DFT results

formula	symmetry	system	functional	remark	result	measured
CsCl-type uranium arsenide	-	-	PBEsol	-	elastic constant C12 77.61 GPa; elastic constant C44 23.15 GPa; largest spin moment on one atom 2.167 μB; Poisson's ratio (Hill average) 0.369; longitudinal speed of sound in a polycrystal 3.499 km/s; transverse speed of sound in a polycrystal 1.594 km/s	UAs (NaCl type, Fm-3m): ordered moment 2.2 μB (for U, type IA phase, below 63 K)
CsCl-type plutonium monotelluride	-	-	PBEsol	-	elastic constant C12 45.58 GPa; elastic constant C44 42.55 GPa; largest spin moment on one atom 5.552 μB; Poisson's ratio (Hill average) 0.259; longitudinal speed of sound in a polycrystal 3.219 km/s; transverse speed of sound in a polycrystal 1.835 km/s	-
Hf8Ru3Au	P4/mmm	-	r2SCAN	doubtful	elastic constant C12 73.85 GPa	-
HfPdCoGa	F-43m	-	PBEsol	-	elastic constant C12 173.0 GPa; elastic constant C44 53.26 GPa; largest spin moment on one atom 0.300 μB; Poisson's ratio (Hill average) 0.430; longitudinal speed of sound in a polycrystal 4.262 km/s; transverse speed of sound in a polycrystal 1.489 km/s	-
CrPd2Ag	P4/mmm	-	r2SCAN	-	elastic constant C12 97.78 GPa; elastic constant C13 125.7 GPa; elastic constant C33 180.8 GPa; elastic constant C44 84.96 GPa; largest spin moment on one atom 3.691 μB; orbital moment of the most magnetic element 0.013 μB	-
NbRuCoAl	F-43m	-	PBEsol	-	elastic constant C12 189.0 GPa; elastic constant C44 113.5 GPa; largest spin moment on one atom 0.817 μB; Poisson's ratio (Hill average) 0.334; longitudinal speed of sound in a polycrystal 6.293 km/s; transverse speed of sound in a polycrystal 3.143 km/s	-
FeRhCo2	P4/mmm	-	r2SCAN	-	elastic constant C12 189.3 GPa; elastic constant C13 167.8 GPa; elastic constant C33 240.7 GPa; elastic constant C44 116.1 GPa; largest spin moment on one atom 3.119 μB; Poisson's ratio (Hill average) 0.339	-
HfMnAuRh	F-43m	-	r2SCAN	-	elastic constant C12 160.0 GPa; elastic constant C44 65.97 GPa; largest spin moment on one atom 4.149 μB; Poisson's ratio (Hill average) 0.417	-
MnIn	P4/mmm	-	r2SCAN	-	elastic constant C12 37.81 GPa; elastic constant C13 31.03 GPa; elastic constant C33 87.09 GPa; elastic constant C44 34.09 GPa; largest spin moment on one atom 3.944 μB; Poisson's ratio (Hill average) 0.230	-
La2PtAuGa4Al8	I4/mmm	-	PBEsol	doubtful	elastic constant C12 68.85 GPa	-
MnCo2In	Fm-3m	on the lattice of MnCo2Al	r2SCAN	-	elastic constant C12 265.1 GPa; elastic constant C44 187.0 GPa; largest spin moment on one atom 3.004 μB; Poisson's ratio (Hill average) 0.326; longitudinal speed of sound in a polycrystal 6.678 km/s; transverse speed of sound in a polycrystal 3.397 km/s	-
L12 Mn3Ge	Pm-3m	-	r2SCAN	-	elastic constant C12 82.42 GPa; elastic constant C44 103.8 GPa; largest spin moment on one atom 3.193 μB; Poisson's ratio (Hill average) 0.225; longitudinal speed of sound in a polycrystal 5.539 km/s; transverse speed of sound in a polycrystal 3.299 km/s	ordered moment 0.87 μB (powder, for Mn, saturation magnetisation per Mn)
FePtCu2	I-4m2	-	LDA	-	elastic constant C12 195.2 GPa; elastic constant C13 192.4 GPa; elastic constant C33 282.7 GPa; elastic constant C44 103.6 GPa; largest spin moment on one atom 2.777 μB; magnetocrystalline anisotropy (positive for an easy axis) 0.192 meV/atom	-
Hf4Ta4TeSe3	I4mm	-	r²SCAN+D3(BJ)	doubtful	elastic constant C12 31.06 GPa	-
FeNiSn	F-43m	-	PBEsol	-	elastic constant C12 102.5 GPa; elastic constant C44 42.36 GPa; largest spin moment on one atom 2.903 μB; Poisson's ratio (Hill average) 0.355; longitudinal speed of sound in a polycrystal 4.765 km/s; transverse speed of sound in a polycrystal 2.257 km/s	-
TiFeNi2	I4/mmm	fixed TiFePt2 cell	PBEsol	doubtful	elastic constant C12 50.71 GPa; elastic constant C13 43.79 GPa; elastic constant C33 144.9 GPa; elastic constant C44 63.76 GPa; largest spin moment on one atom 2.570 μB; Poisson's ratio (Hill average) 0.212	-
MgMnIrPt	F-43m	-	r2SCAN	not the ground state	elastic constant C12 141.0 GPa; elastic constant C44 112.0 GPa; largest spin moment on one atom 3.963 μB; Poisson's ratio (Hill average) 0.309; longitudinal speed of sound in a polycrystal 4.475 km/s; transverse speed of sound in a polycrystal 2.354 km/s	-
TiIrCoCu	F-43m	fixed TiIrCoAl cell	r2SCAN	-	elastic constant C12 167.6 GPa; elastic constant C44 98.76 GPa; largest spin moment on one atom 1.500 μB; Poisson's ratio (Hill average) 0.381	-
Mn2InAl	P4/mmm	-	PBEsol	-	elastic constant C12 56.13 GPa; elastic constant C13 93.09 GPa; elastic constant C33 157.0 GPa; elastic constant C44 90.12 GPa; Poisson's ratio (Hill average) 0.258; longitudinal speed of sound in a polycrystal 5.608 km/s	-
CsCl-type plutonium monoselenide	-	-	LDA	-	elastic constant C12 67.48 GPa; elastic constant C44 51.93 GPa; largest spin moment on one atom 5.439 μB; Poisson's ratio (Hill average) 0.286; longitudinal speed of sound in a polycrystal 3.516 km/s; transverse speed of sound in a polycrystal 1.926 km/s	-
TiFeRhGe	F-43m	-	r2SCAN	-	elastic constant C12 173.2 GPa; elastic constant C44 94.84 GPa; largest spin moment on one atom 1.442 μB; Poisson's ratio (Hill average) 0.359	-
TiMnFePt	F-43m	-	PBEsol	-	elastic constant C12 178.8 GPa; elastic constant C44 93.78 GPa; largest spin moment on one atom 3.279 μB; magnetocrystalline anisotropy (positive for an easy axis) 0.000 meV/atom; magnetocrystalline anisotropy per volume (positive for an easy axis) 0.000 MJ/m³; orbital moment of the most magnetic element 0.027 μB	-
UIn3	Pm-3m	-	r2SCAN	not the ground state	elastic constant C12 44.77 GPa; elastic constant C44 45.29 GPa; largest spin moment on one atom 2.578 μB; Poisson's ratio (Hill average) 0.250; longitudinal speed of sound in a polycrystal 3.578 km/s; transverse speed of sound in a polycrystal 2.066 km/s	ordered moment 1 μB (AuCu3 type, for U, neutron diffraction or Mössbauer)
Co2CuAl	P4/mmm	on the lattice of Ru2CuAl	PBEsol	-	elastic constant C12 -11.13 GPa; elastic constant C13 78.33 GPa; elastic constant C33 85.78 GPa; elastic constant C44 102.0 GPa; largest spin moment on one atom 0.791 μB; Poisson's ratio (Hill average) 0.287	-
Mn2GeSn	P4/mmm	-	LDA	not the ground state; doubtful: it relaxed to a cell whose proportions differ from the given one's by over 8%	elastic constant C12 131.6 GPa; elastic constant C13 124.8 GPa; elastic constant C33 162.0 GPa; elastic constant C44 12.12 GPa; largest spin moment on one atom 0.912 μB; magnetocrystalline anisotropy (positive for an easy axis) 0.013 meV/atom	-
TaCo	Pm-3m	-	PBEsol	not the ground state	elastic constant C12 167.8 GPa; elastic constant C44 69.20 GPa; largest spin moment on one atom 1.298 μB; Poisson's ratio (Hill average) 0.435; longitudinal speed of sound in a polycrystal 3.748 km/s; transverse speed of sound in a polycrystal 1.275 km/s	-
FePdS2	P-6m2	fixed VPdS2 cell	r2SCAN	-	elastic constant C12 49.04 GPa; elastic constant C13 51.10 GPa; elastic constant C33 344.5 GPa; elastic constant C44 29.81 GPa; largest spin moment on one atom 2.603 μB; Poisson's ratio (Hill average) 0.294	-
CoCu3	Pm-3m	-	PBEsol	-	elastic constant C12 160.7 GPa; elastic constant C44 101.6 GPa; largest spin moment on one atom 1.350 μB; Poisson's ratio (Hill average) 0.348; longitudinal speed of sound in a polycrystal 5.276 km/s; transverse speed of sound in a polycrystal 2.544 km/s	-
TiV2Mn	Fm-3m	on the lattice of TiV2Mo	r2SCAN	doubtful	elastic constant C12 45.72 GPa; elastic constant C44 94.33 GPa; largest spin moment on one atom 3.121 μB; Poisson's ratio (Hill average) 0.164; longitudinal speed of sound in a polycrystal 6.376 km/s; transverse speed of sound in a polycrystal 4.042 km/s	-
MnFeCoNi	I-4m2	-	LDA	-	elastic constant C12 193.8 GPa; elastic constant C13 230.7 GPa; elastic constant C33 438.0 GPa; elastic constant C44 208.3 GPa; largest spin moment on one atom 1.663 μB; magnetocrystalline anisotropy (positive for an easy axis) 0.023 meV/atom	-
CaCoNiGe2	P4_2/mmc	-	PBEsol	-	elastic constant C12 48.70 GPa; elastic constant C13 76.52 GPa; elastic constant C33 164.8 GPa; elastic constant C44 63.74 GPa; Poisson's ratio (Hill average) 0.273; longitudinal speed of sound in a polycrystal 5.222 km/s	-
gamma′-trinickel aluminide	-	-	BEEF-vdW	-	elastic constant C12 143.5 GPa; elastic constant C44 125.8 GPa; largest spin moment on one atom 0.259 μB; Poisson's ratio (Hill average) 0.294; longitudinal speed of sound in a polycrystal 6.197 km/s; transverse speed of sound in a polycrystal 3.346 km/s	C12 149 GPa, C44 125 GPa (L1_2, single crystal, 298 K), ordered moment 0.075 μB (cubic Cu3Au type (L1_2), for Ni, magnetisation), Poisson's ratio 0.305 (polycrystal, 298 K)